Formula, Symmetry, Case, Functional, Result, observed
AuSrP, P63/mmc, "Au-site Ni (NiAu), sublattice concentration 1/8", HSE06, theoretical gap between the highest occupied and lowest unoccupied levels 0.000 eV, -
PtAlO4, I41md, "N substituting for O (next to 2 Al and 1 Pt), 1 in 16", r2SCAN, "a 6.305 Å; lattice parameter c 5.979 Å; ⟨dNN⟩ (dopant site, 3-fold coordination) 1.946 Å; relative variation of the volume per atom 0.647 %", -
AuTi4AsN2, P-6m2, -, PBEsol, bulk modulus B 193 GPa, -
AgBaTeF, P4/nmm, "Ag-site Li (LiAg), sublattice concentration 1/8", r2SCAN+rVV10, substitution energy E_sub -1.62 eV, -
Rb2SiH5F, I4mm, "neutral F vacancy, 36-atom cell", DD-PBE0, theoretical gap between the highest occupied and lowest unoccupied levels 2.673 eV; cell spin magnetic moment 1 μ_B; maximum site-projected spin moment 0.106 μ_B, -
In4NiCa, Cmcm, -, r2SCAN+rVV10, average volume per atom 22.0 Å3/atom, volume 22.13 Å³/atom (diffraction)
SbVO4, I41/a, -, PET-MAD-S 1.6 (machine-learned potential), average volume per atom 11.9 Å3/atom, -
UAsS(100) surface, I4/mmm, thickness t = 7.6 Å, PBEsol, mean nearest-neighbour distance 2.667 Å; extent of the slab's atomic coordinates along the surface normal 6.527 Å; minimum atomic pair distance r_min 2.525 Å, -